| compound | symmetry | system | experiment | theory | remark | result |
|---|---|---|---|---|---|---|
| ordered W0.25Mo0.75O3 | Pm | (001)-plane biaxial strain: +1% | - | rVV10 | - | theoretical Eg (direct) 2.456 eV |
| W3NbS4Te4 | Pm | +1.2% biaxial strain in the (010) plane | - | r2SCAN+rVV10 | - | near-Fermi-level density of states (DOS, window half-width ≈ 0.4 eV) 0.323 states/eV per atom |
| SrRuNO2 | P4/mmm | - | - | PET-OMat-S (machine-learned potential) | - | G_VRH 79.01 GPa; polycrystalline Young's modulus (Hill) 204.9 GPa; elastic constant C11 221.4 GPa; elastic constant C12 134.1 GPa; elastic constant C13 92.95 GPa; elastic constant C33 481.2 GPa |
| Lu2Si2O7 | Fd-3m | +1% [110] uniaxial strain | unstrained Lu2Si2O7 (C2/m): optical gap = 7.15 eV (10 K, exciton peak in synchrotron VUV luminescence excitation) | LDA | doubtful: the k-points may have missed a band edge, or a crossing of bands | theoretical band gap 4.97 eV |
| ZrMoS4 | P-6m2 | - | - | PBE+D3(BJ) | - | bulk modulus B 52 GPa |
| BaZrAu4Al4 | P4mm | - | - | LDA | - | near-Fermi-level density of states (DOS, window half-width ≈ 0.2 eV) 0.516 states/eV per atom |
| fluorite ZrO2 | - | - | Poisson's ratio = 0.31 (cubic, 298 K); ZrO2 (phase not stated): longitudinal speed of sound = 7020 m/s (ceramic, sample density 5.70 g/cm3), transverse speed of sound = 3660 m/s (ceramic, sample density 5.70 g/cm3) | PBE | - | Voigt-Reuss-Hill Poisson ratio ν_VRH 0.305; longitudinal acoustic velocity (polycrystalline average) 7.854 km s⁻¹; shear sound speed (polycrystalline) 4.159 km s⁻¹; ΘD (elastic) 621.1 K |
| Mo3S5Te | - | two-dimensional crystal, strained +1% along both in-plane axes | - | GFN1-xTB (tight binding) | - | me* 0.58 m₀ |
| Zn2MgBr6 | P-3m1 | - | - | WC | doubtful: it relaxed to a cell whose proportions differ from the given one's by over 8% | me* 0.24 m₀ |
| Mg6ZnS7 | R-3m | - | - | MACE-MPA-0 (machine-learned potential) | - | atomic volume 17.6 Å³/atom |
| ordered W0.25Mo0.75SSe | Cm | +3% [001] uniaxial strain | - | PBE+D3(BJ) | - | me* 0.63 m₀ |
| CdZnS2 | P-4m2 | at 4.5 GPa | - | PBE | - | harmonic mean of the directional hole effective masses 0.339 m₀ |
| VWCN | R3m | -2% uniaxial strain along [0001] | - | r2SCAN | - | unit-cell edge length a 3.043 Å; lattice parameter c 14.52 Å; ρ 11.15 g cm⁻³; average distance from each atom to its closest neighbor 2.066 Å; minimum distance from W to its nearest neighbors 2.130 Å; distance from W to its farthest first-shell neighbor 2.171 Å |
| MgHgSeTe | R3m | - | - | PBEsol | - | E_f -0.60 eV per atom |
| TiV2NbO8 | Cmmm | -1.5% strain along [100], no Poisson relaxation | - | PBEsol | - | near-Fermi-level density of states (DOS, window half-width ≈ 0.4 eV) 0.451 states/eV per atom; spin polarization near the Fermi level 91.01 %; largest on-site spin moment 1.312 Bohr magnetons |
| NaLaSn2O6 | Fm-3m | - | - | PET-MAD-S 1.6 (machine-learned potential) | - | atomic volume 13.1 Å³/atom |